Computed values

With MACE-MPA-0 (machine-learned potential), we obtain for Co3Ti3Ge2Si (P-6) a volume of 13.5 Å³ per atom.
Experimentally, In (I4/mmm) has a volume of 26.14 Å³/atom (diffraction). With PBEsol, we obtain for bcc In a volume of 25.9 Å³ per atom.
With rev-vdW-DF2, we obtain for WNb3S7Se (P3m1) (at 6 GPa) a volume of 17.7 Å³ per atom.
With PBE, we obtain for AlGa5Sb6 (P3m1) a volume of 30.1 Å³ per atom.
In the lab, ZrSrO3 (Pnma) shows a volume of 13.79 Å³/atom (diffraction). With SevenNet-l3i5 (machine-learned potential), we obtain for ZrSrO3 (Amm2) a volume of 14.9 Å³ per atom.
Calculations on AlZr (P4/mmm) (uniaxially strained by -1.6% along [001]) with EAM (force field) yield a volume of 20.9 Å³ per atom.
Experimentally, Mg2Si (Fm-3m) has a volume of 21.34 Å³/atom (diffraction). With PET-OMat-S (machine-learned potential), we obtain for Mg2Si (Fm-3m) a volume of 21.5 Å³ per atom.
With SevenNet-l3i5 (machine-learned potential), we obtain for CuV2Se4 (Fd-3m) a volume of 20.0 Å³ per atom.
In experiments on unstrained C (Fd-3m), the volume is 5.67 Å³/atom (293 K, diffraction). With PET-OMat-S+D3(BJ) (machine-learned potential), we obtain for diamond (C) ((110)-plane biaxial strain: +3%) a volume of 6.0 Å³ per atom.
Experimentally, AlYO3 (P63/mmc) has a volume of 12.34 Å³/atom (diffraction). Calculations on AlYO3 (R-3c) with r2SCAN+rVV10 yield a volume of 10.0 Å³ per atom.
With GFN1-xTB (tight binding), we obtain for anti-CdI2-type Ti2O (P-3m1) ((0001)-plane biaxial strain: -4.5%) a volume of 11.9 Å³ per atom.
With GFN1-xTB (tight binding), we obtain for Sn3Ge (C2/c) (-3.6% biaxial strain in the (001) plane) a volume of 20.3 Å³ per atom.
Calculations on VTaC (P3m1) with PBE yield a volume of 12.6 Å³ per atom.
With SevenNet-l3i5 (machine-learned potential), we obtain for W3Nb3C5 (Cm) ((001)-plane biaxial strain: +1.6%) a volume of 11.9 Å³ per atom.
With LDA, we obtain for Ge4Se3Te (Pm) ((001)-plane biaxial strain: -2.4%) (remark: doubtful: it relaxed to a cell whose proportions differ from the given one's by over 8%) a volume of 21.8 Å³ per atom.
Calculations on In4CdZnSe8 (C2) (uniaxially strained by -0.5% along [001]) with PBEsol yield a volume of 27.3 Å³ per atom.
Calculations on Zn2CdMgO4 (P1) (P1 ordering, 73% unlike pairs) with PBE yield a volume of 13.4 Å³ per atom.
Calculations on Nb2CAl (R-3m) with SevenNet-0 (machine-learned potential) yield a volume of 14.8 Å³ per atom.
When NiSi (Pnma) is measured, the volume is 12.09 Å³/atom (diffraction). Calculations on MnP-type NiSi (Pnma) with PBEsol yield a volume of 11.8 Å³ per atom.
Calculations on Al2PAs (R3m) with GFN1-xTB (tight binding) yield a volume of 21.4 Å³ per atom.
Calculations on Li4CTe6O (P-62m) with PBE yield a volume of 23.6 Å³ per atom.
When FeNdO3 (Pnma) is measured, the volume is 11.82 Å³/atom (293 K, diffraction). Calculations on FeNdO3 (Pm-3m) with rigid-ion Morse (force field) (remark: not the ground state) yield a volume of 12.1 Å³ per atom.
With GFN1-xTB (tight binding), we obtain for CSi11 (R3) a volume of 19.8 Å³ per atom.
Calculations on W3MoS8 (Imm2) ((001)-plane biaxial strain: -0.8%) with MACE-MPA-0+D3(BJ) (machine-learned potential) yield a volume of 17.7 Å³ per atom.